Simulation summary

| Compound | Space group | System | experiment | Functional | Remark | Calculated minimum direct band gap [eV] |
|---|---|---|---|---|---|---|
| palladium dioxide | P-3m1 | lattice fixed to that of NiO<sub>2</sub> | - | rev-vdW-DF2 | - | 1.096 |
| chalcopyrite silver gallium diselenide | I-42d | - | band gap = 1.83 eV | vdW-DF3-opt2 | - | 0.214 |
| barium zinc bismuth phosphide (Ba<sub>4</sub>Zn<sub>2</sub>Bi<sub>3</sub>P) | Cm | - | - | PBEsol0 | - | 1.527 |
| lithium sodium molybdenum selenide (LiNaMoSe<sub>4</sub>) | I-4 | - | - | HSE06 | - | 2.037 |
| CdCaSrAsSb | Cmc2<sub>1</sub> | +2% strain along the [100] axis, no transverse cell relaxation | - | PBEsol | - | 0.568 |
| lanthanum indate | P6<sub>3</sub>/mmc | - | - | LDA | - | 2.413 |
| AlGa<sub>3</sub>Sb<sub>2</sub>P<sub>2</sub> | Cmm2 | - | - | HSE06 | - | 0.961 |
| CdPb<sub>4</sub>STe<sub>4</sub> | R-3m | biaxially strained by -1.6% in the (0001) plane | - | GW (G0W0@r2SCAN) | - | 1.130 |
| YLuO3 | Pnma | - | - | v2-sregTM | - | 4.383 |
| Cd<sub>4</sub>MgSeTe<sub>4</sub> | Imm2 | - | - | r2SCAN0 | - | 2.572 |
| Ga4PAsSb2 | R3m | at 6 GPa | - | HSE06 | doubtful | 0.323 |
| zinc molybdenum nitride (ZnMoN<sub>2</sub>) | P6<sub>3</sub>/mmc | - | - | PBEsol | - | 1.545 |
| Ba3SrTa2O9 | P-3m1 | +2.4% biaxial strain in the (10-10) plane, other dimensions held | - | r2SCAN | - | 3.988 |
| InSbSSe2 | P3m1 | - | - | GW (G0W0@r2SCAN) | - | 0.890 |
| barium triselenide | P-42<sub>1</sub>m | lattice fixed to that of BaTe<sub>3</sub> | unstrained BaSe3 (P-421m): smallest direct gap = 1.7 eV (powder, optical absorption edge) | PBE0 | - | 2.500 |
| InNaP<sub>2</sub>Se<sub>3</sub>S<sub>3</sub> | P1 | - | - | HSE06+D3 | - | 2.828 |
| YDS | Fd-3m | - | - | r2SCAN0+SOC | - | 8.048 |
| chalcopyrite zinc tin antimonide | - | -3% strain along the [110] axis, no transverse cell relaxation | unstrained ZnSnSb2 (I-42d): band gap = 0.4 eV | HISS | - | 0.878 |
| CdZnSSe | Cm | - | Cd0.5Zn0.5S0.5Se0.5 (wurtzite, P63mc): band gap = 2.43 eV (film, 300 K, optical transmission) | HSE06 | - | 2.123 |
| sphalerite-type cadmium telluride | - | - | band gap = 1.44 eV (β, 300 K) | HSE06 | - | 1.529 |
| HfSSe | Pnma | - | - | r2SCAN | - | 1.233 |
| HfTi2ZrO8 | Imm2 | - | - | DSH | - | 4.992 |
| Ba<sub>4</sub>SeTe<sub>3</sub> | Cmmm | biaxially strained by -0.8% in the (001) plane | - | SCAN | - | 1.930 |
| PbMgSSe | P-4m2 | - | - | GW (G0W0@r2SCAN) | - | 1.785 |